| crystal | space group | method | remark | formation energy per atom [eV atom⁻¹] | experiment |
|---|---|---|---|---|---|
| RbNa2Au3Bi2 | R-3m | HSE06 | - | -0.37 | - |
| Ti6C3SO | C2 | PBEsol | - | -1.34 | - |
| Sb2TaVO8 | Cm | MS0 | - | -2.11 | - |
| AlInS3 | R3c, #161 | r²SCAN | - | -0.95 | - |
| lead monoselenide (PbSe) | P63/mmc, #194 | r2SCAN+rVV10 | - | -0.62 | PbSe (Fm-3m): formation enthalpy -99.26 kJ/mol (powder, oxide-melt solution calorimetry) |
| MgCaP | I4/mmm, #139 | r²SCAN | - | -0.99 | - |
| BiBaSbO4 | C2/m, #12 | MS0 | doubtful: it includes the strain energy of another functional's geometry | -1.87 | - |
| RbMgAgTe2 | I-4m2 | PBEsol | - | -0.75 | - |
| Co4Pd3Ni3 | P3m1 | SCAN+rVV10 | doubtful: it includes the strain energy of another functional's geometry | 0.06 | - |
| Zn4Ba8N4SbAs2P | Cm, #8 | r²SCAN | - | -0.93 | - |
| Ca4SrBaP4 | C2/m, #12 | PET-MAD-S 1.6 (machine-learned potential) | - | -1.35 | - |
| Nb2Zr2C3 | R-3m, #166 | MACE-MPA-0 (machine-learned potential) | - | -0.64 | - |
| AlCr5V6 | Immm, #71 | r²SCAN | - | -0.01 | - |
| PtRu3GeSi3 | P4mm, #99 | PBEsol | - | -0.48 | - |
| GaIn4P2As3 | C2, #5 | MS-PBEl | doubtful: it includes the strain energy of another functional's geometry | -0.25 | - |
| Hg2NaKBr6 | R-3, #148 | LDA | doubtful: it includes the strain energy of another functional's geometry | -1.18 | - |